compound	space group	case	functional	remark	result	observed
Ge2STe	Pm	-0.8% biaxial strain in the (001) plane	DFT-HSE06	doubtful: the step to a band edge, which was taken from another method's bands, may not hold here	calculated band gap 0.23 eV	-
AlGa<sub>2</sub>P<sub>2</sub>As	Imm2	-	DFT-PBE	-	density 3.860 g/cm³; mean distance to the nearest neighbour 2.405 Å; lattice constant a 3.947 Å; lattice constant b 3.948 Å; lattice constant c 16.75 Å; mean distance from the Al site to its 4 nearest neighbours 2.424 Å	-
zinc-blende InP	F-43m	-	DFT-PBE	-	volume 26.4 Å³/atom	volume 25.27 Å³/atom (diffraction)
Li2TaNbO6	R3	+1.5% uniaxial strain along [1-100]	DFT-PBE	-	calculated smallest direct gap 3.406 eV	-
PdAuPb<sub>4</sub>	I422	+2.4% (001) biaxial strain, out-of-plane dimension fixed	DFT-PBE	-	density of states within about 0.2 eV of the Fermi level 0.485 states/eV per atom; mean in-plane stress, positive in tension 2.663 GPa	-
ordered AlAs<sub>0.75</sub>Sb<sub>0.25</sub>	P3m1	-	SevenNet-l3i5+D3(BJ) (machine-learned potential)	-	lowest optical phonon at the zone centre (negative if imaginary) 47.24 cm⁻¹	-
HfGeSi<sub>2</sub>O<sub>8</sub>	Cmm2	-	DFT-r2SCAN	-	calculated band gap 3.36 eV	-
Mg<sub>2</sub>NF	R3m	-	DFT-PBEsol	-	density 2.557 g/cm³; mean distance to the nearest neighbour 2.010 Å; lattice constant a 3.463 Å; lattice constant c 15.31 Å; mean distance from the Mg site to its first shell of neighbours 2.011 Å	Mg2NF (tetragonal, I41/amd): density 3.07 g/cm³ (X-ray density, powder X-ray diffraction)
ordered KTa<sub>0.5</sub>Nb<sub>0.5</sub>O<sub>3</sub>	P4mm	+1.6% (001) biaxial strain, out-of-plane dimension fixed	DFT-PBE	doubtful	hole mass (harmonic mean over directions) 1.596 m_e	-
metacinnabar (mercury(II) sulfide)	-	-	DFT-r2SCAN	-	shear modulus (Hill average) 14.66 GPa; Young's modulus (Hill average) 40.56 GPa; elastic constant C11 68.36 GPa; elastic constant C12 53.20 GPa; elastic constant C44 22.74 GPa; Poisson's ratio (Hill average) 0.384	C11 81.3 GPa (cubic), C12 62.2 GPa (cubic), C44 26.4 GPa (cubic)
Sn<sub>5</sub>SiGe<sub>6</sub>	P3m1	biaxially strained by +3% in the (11-20) plane	PET-OMat-S (machine-learned potential)	-	volume 29.9 Å³/atom	-
B<sub>3</sub>N<sub>2</sub>P	Imm2	uniaxially strained by +1.6% along [100]	DFT (LDA)	-	calculated band gap 0.69 eV	-
WNi	P4/mmm	-3.6% biaxial strain in the (001) plane	DFT-PBEsol	without LO-TO splitting	highest zone-center phonon frequency 258 cm-1	-
ordered CaHf<sub>0.5</sub>Zr<sub>0.5</sub>O<sub>3</sub>	I4/m	cell parameters taken from Sr<sub>2</sub>HfZrO<sub>6</sub>	DFT-PBE	-	calculated band gap 3.98 eV	-
HfZrSO	P3m1	-	SevenNet-0 (machine-learned potential)	-	lowest optical phonon at the zone centre (negative if imaginary) 80.85 cm⁻¹	-
rutile-type iron difluoride	-	-	PBE+U	not the ground state	largest spin moment on one atom 3.666 μB	ordered moment 4 μB (for Fe, 23 K)
Ru5Ni	P-6m2	-	SevenNet-0 (machine-learned potential)	-	formation energy 0.07 eV/atom	-
InSe	-	sheet, +2% biaxial strain in its plane	DFT-PBE	-	mean electron effective mass 0.17 m_e	-
Fe<sub>4</sub>Sn<sub>2</sub>O<sub>9</sub>F<sub>2</sub>	C2/m	-	PBE+U	-	net magnetic moment 0.00 μB/atom	-
GaAl<sub>2</sub>N<sub>3</sub>	P3m1	biaxially strained by -3% in the (0001) plane	DFT-PBEsol	-	hole mass (harmonic mean over directions) 0.670 m_e	-
BTaSi2	R3m	at 8 GPa	DFT-PBEsol	-	calculated band gap 0.00 eV	-
zincblende tin monocarbide	-	-	DFT-r2SCAN	-	calculated band gap 1.04 eV	-
klockmannite CuSe	P63/mmc	-1.6% biaxial strain in the (0001) plane	DFT-PBEsol	-	lattice constant a 3.897 Å; lattice constant c 17.31 Å; density 6.237 g/cm³; mean distance to the nearest neighbour 2.320 Å; shortest distance from Cu to its first shell of neighbours 2.250 Å; longest distance from Cu to its first shell of neighbours 2.430 Å	unstrained CuSe (P63/mmc): density 6 g/cm³; unstrained CuSe (covellite type (B18), P63/mmc): a = 3.94, c = 17.25 Å
ScYAlN<sub>3</sub>	P3m1	-	GW (G0W0 from PBE)	-	calculated band gap 1.01 eV	-